{"formula": "NaCl-type indium monoselenide", "xc": "HSE06 hybrid DFT", "calculated band gap [eV]": 0.0, "measured": "InSe (γ): band gap = 1.25 eV (direct, bulk)"}
{"formula": "ordered ZnTe₀.₅Se₀.₅", "sg": "P-4m2", "xc": "r2SCAN meta-GGA", "calculated band gap [eV]": 1.5, "measured": "ZnTe0.5Se0.5 (alloy, F-43m): band gap = 2.12 eV"}
{"formula": "Zr₃SeTe₅", "sg": "P3m1", "xc": "r2SCAN+rVV10", "calculated band gap [eV]": 0.0}
{"formula": "MgHg₃SSe₂Te", "sg": "Cm", "case": "biaxial ε_∥ = -1.2%, (100) plane", "xc": "HSE06 hybrid DFT", "calculated band gap [eV]": 0.9}
{"formula": "barium calcium bismuth fluoride BaCaBiF", "sg": "P4/nmm", "xc": "r2SCAN meta-GGA", "calculated band gap [eV]": 1.3}
{"formula": "yttrium indium aluminum nitride Y₂In₂AlN₅", "sg": "R-3m", "xc": "DD-PBE0", "calculated band gap [eV]": 2.3}
{"formula": "intermetallic V₅W₄", "sg": "P-3m1", "xc": "HSE06 hybrid DFT", "calculated band gap [eV]": 0.0}
{"formula": "CdSnPSb", "sg": "I2₁2₁2₁", "case": "same cell size and shape as CdSnAsSb", "xc": "r2SCAN meta-GGA", "calculated band gap [eV]": 0.0}
{"formula": "chalcopyrite silver aluminum diselenide", "sg": "I-42d", "case": "-2% uniaxial strain parallel to [100]", "xc": "DD-RSH-CAM", "calculated band gap [eV]": 2.8, "measured": "unstrained AgAlSe2 (I-42d): band gap = 2.55 eV"}
{"formula": "Al₇P₂As₃Sb₂", "sg": "R3m", "xc": "GW (G0W0@r2SCAN)", "calculated band gap [eV]": 1.2}
{"formula": "NbPtSi", "sg": "P4/nmm", "xc": "DFT (PBEsol)", "calculated band gap [eV]": 0.0}
{"formula": "H₄SnP₂F₂", "sg": "C2/m", "xc": "DD-PBE0", "calculated band gap [eV]": 2.8}
{"formula": "CdZn₇Se₂Te₆", "sg": "Pmm2", "case": "biaxial ε_∥ = -0.8%, (010) plane", "xc": "DFT (PBEsol)", "calculated band gap [eV]": 0.9}
{"formula": "hafnium selenide Hf₅Se", "sg": "C2/m", "case": "same cell size and shape as Hf₅Te", "xc": "HSE06 hybrid DFT", "calculated band gap [eV]": 0.0}
{"formula": "10H-ZnS", "sg": "P63mc", "case": "-0.75% biaxial strain in the (11-20) plane", "xc": "DD-r2SCANH", "calculated band gap [eV]": 4.0, "measured": "unstrained ZnS (β, F-43m): band gap = 3.6 eV (0 K)"}
{"formula": "SiGe", "sg": "P21", "xc": "DD-r2SCANH", "calculated band gap [eV]": 1.3, "measured": "Si0.5Ge0.5 (alloy, amorphous): optical gap = 1.45 eV (film, hydrogenated a-Si,Ge:H, about 50 at.% Ge, glow discharge, Tauc plot)"}
{"formula": "Rb₂Na₂MgZn₃As₄", "sg": "Fmm2", "case": "at a pressure of 4.5 GPa", "xc": "DSH", "calculated band gap [eV]": 1.5}
{"formula": "intermetallic MnAl₃", "sg": "Pm-3m", "case": "at a pressure of 12 GPa", "xc": "r2SCAN+SOC", "calculated band gap [eV]": 0.0, "measured": "MnAl3 (phase not stated) at ambient pressure: band gap = 0 eV (metallic, no gap)"}
{"formula": "CuTl₃As₂Se₂", "sg": "P-4m2", "xc": "r2SCAN meta-GGA", "calculated band gap [eV]": 0.0}
{"formula": "Sc₂AgP₂O", "sg": "C2/m", "xc": "HSE03", "calculated band gap [eV]": 0.0}
{"formula": "intermetallic MgZnGa", "sg": "P6₃/mmc", "xc": "r2SCAN meta-GGA", "calculated band gap [eV]": 0.0}
{"formula": "sodium zinc gallium oxide NaZn₂GaO₄", "sg": "I-42m", "case": "biaxial ε_∥ = -1%, (110) plane", "xc": "HSE06 hybrid DFT", "calculated band gap [eV]": 3.4}
{"formula": "ordered AlP₀.₈As₀.₂", "sg": "I-4", "xc": "RS-DDH", "calculated band gap [eV]": 2.2}
{"formula": "WZ gallium(III) arsenide", "case": "applied [0001]–[11-20] shear of +6.75%", "xc": "HSE06 hybrid DFT", "calculated band gap [eV]": 1.1, "measured": "unstrained GaAs (phase not stated): band gap = 1.42 eV (crystalline material)"}